DFT results

compound & space group & case & method & remark & volume [Å³ per atom] & experiment \\
\hline
rhombohedral Bi$_2$Te$_2$S & R$\bar{3}$m & - & LDA & - & 30.2 & volume = 32.29 Å³/atom (diffraction) \\
MgZn3O4 & I-42m & -1.2% biaxial strain in the (001) plane & GGA-PBEsol & - & 11.7 & - \\
orthorhombic ordered Sn$_{0.5}$Si$_{0.5}$O$_2$ & Cmmm & +1.6% isotropic strain within the (100) plane & GGA-PBE & - & 10.5 & - \\
monoclinic ordered TiSi$_{0.5}$Ge$_{0.5}$ & C2/m & - & GGA-PBE & - & 15.6 & - \\
monoclinic CoPtNi$_2$Si$_4$ & Pm & - & GGA-PBE & - & 12.9 & - \\
trigonal SrCu$_2$As$_2$ & P$\bar{3}$m1 & - & GGA-PBEsol & - & 20.1 & - \\
rhombohedral SrSc$_2$NbO$_6$ & R32 & at 1.5 GPa & GGA-PBEsol & - & 12.4 & - \\
InAlP2 & R3m & -1.2% uniaxial strain along [11-20] & r²SCAN & - & 22.9 & - \\
rhombohedral ordered AlP$_{0.875}$As$_{0.125}$ & R3 & - & GGA-PBEsol & - & 18.9 & - \\
MnFeNiO4 & Imma & +0.8% uniaxial strain along [100] & GGA-PBEsol & - & 9.9 & - \\
orthorhombic GaAlPSb & Pmm2 & - & GGA-PBEsol & - & 24.3 & - \\
Ba$_2$FeWO$_6$ double perovskite & Fm$\bar{3}$m & - & GGA-PBEsol & - & 13.2 & volume = 13.46 Å³/atom (diffraction) \\
FeIrMn2 & Fm-3m & - & GGA-PBE & - & 12.7 & - \\
trigonal WTaS$_3$Se & P3m1 & - & PBE+D3(BJ) & - & 18.7 & - \\
orthorhombic TiZr$_2$O$_6$ & Immm & at 4 GPa & GGA-PBEsol & - & 10.1 & - \\
monoclinic lead diselenite (PbSe$_2$O$_5$) & P2$_1$/c & - & r²SCAN & - & 15.9 & volume = 15.58 Å³/atom (295 K, diffraction) \\
Ge4SSe3 & Pm & at 6 GPa & LDA & - & 18.9 & - \\
AuCrC2O6 & R-3 & - & MACE-MPA-0 (machine-learned potential) & doubtful: it relaxed to a cell whose proportions differ from the given one's by over 8% & 11.8 & - \\
rhombohedral Mg$_5$ZnO$_6$ & R3 & - & LDA & - & 11.5 & - \\
NaTi3Se6 & P-3m1 & - & LDA & - & 20.3 & - \\
rhombohedral AuAgCd$_6$ & R$\bar{3}$m & - & GGA-PBE & - & 20.7 & - \\
tetragonal GeSi$_5$ & I$\bar{4}$m2 & -2.25% isotropic strain within the (001) plane & GGA-PBE & - & 20.4 & - \\
rhombohedral LaBiFe$_2$O$_6$ & R3 & +1.6% isotropic strain within the (0001) plane & GGA-PBEsol & doubtful & 11.5 & - \\
orthorhombic ScTaGa$_2$As$_2$ & F222 & - & GGA-PBEsol & - & 16.6 & - \\